{"formula": "Ta2MoO6", "sg": "P-31m", "xc": "r²SCAN+U", "net moment [μB per atom]": 0.00}
{"formula": "1T-platinum diselenide(0001) surface", "sg": "P-3m1", "xc": "RPBE", "adsorption energy of O by RPBE [eV]": 2.45, "adsorption energy of OOH by RPBE [eV]": 5.14, "adsorption energy of O less that of OOH by RPBE [eV]": -2.69}
{"formula": "Lu2Zr11C12", "sg": "P-1", "xc": "r²SCAN", "density [g/cm³]": 7.18, "energy above competing phases [meV/atom]": 24, "cohesive energy [eV/atom]": 7.42, "states at Fermi level [per eV per atom]": 0.21}
{"formula": "RbKMgSnS4", "sg": "I222", "xc": "r²SCAN", "volume [Å³ per atom]": 26.2}
{"formula": "manganese distannide", "sg": "I4/mcm", "observed": "ordered moment 2.33 μB (for Mn, neutron diffraction)", "xc": "r²SCAN", "largest atomic moment [μB]": 3.60, "magnetisation [T]": 0.00, "size of the spin polarisation at Fermi level [%]": 0.00, "lead of parallel spins over the best other order [meV per magnetic atom]": -74}
{"formula": "BaIrSb2", "sg": "Cmcm", "case": "(110) surface", "xc": "r²SCAN", "surface energy [J/m²]": 0.67}
{"formula": "Cs2Mo6Te3Se3", "sg": "P-6", "xc": "r²SCAN+rVV10", "energy of formation [eV per atom]": -0.72}
{"formula": "CsZr3N4", "sg": "R-3m", "xc": "r²SCAN", "volume [Å³ per atom]": 14.7}